* Ni2Pr2Mg in P4/mbm: DFT (PBE) volume per atom 22 Å³/atom
* Sn2NiCu5 in Pmm2, +2.4% uniaxial strain along [001]: PET-OMat-S (machine-learned potential) volume per atom 14 Å³/atom
* ScBN2 in P3m1: DFT (PBEsol) volume per atom 10 Å³/atom
* hexagonal Na3Sb in P63/mmc, -0.75% biaxial strain in the (0001) plane: PBE+D3(BJ) volume per atom 27 Å³/atom [measured: unstrained Na3Sb (P63/mmc): volume 29.48 Å³/atom (diffraction)]
* NaInCl4 (sodium tetrachloroindate) in R-3m: DFT (PBEsol) volume per atom 24 Å³/atom
* rutile (titanium dioxide), +3% uniaxial strain along [001]: MACE-MPA-0 (machine-learned potential) volume per atom 11 Å³/atom [measured: unstrained TiO2 (P42/mnm): volume 10.40 Å³/atom (diffraction)]
* face-centered cubic lutetium: DFT (PBEsol) volume per atom 28 Å³/atom [measured: Lu (P63/mmc): volume 29.50 Å³/atom (diffraction)]
* Be2Cd3S5 in R3m: DFT (PBE) volume per atom 21 Å³/atom
* InGaZnO4 (IGZO) in R3m: PET-OMAD-S (machine-learned potential) volume per atom 12 Å³/atom
* Ba2NbZrO6 in P4/mmm: SevenNet-0 (machine-learned potential) volume per atom 15 Å³/atom
* Fe2RuScO6 in R3: DFT (PBEsol) volume per atom 10 Å³/atom
* Al2O2Se in I4/mmm: DFT (LDA) volume per atom 12 Å³/atom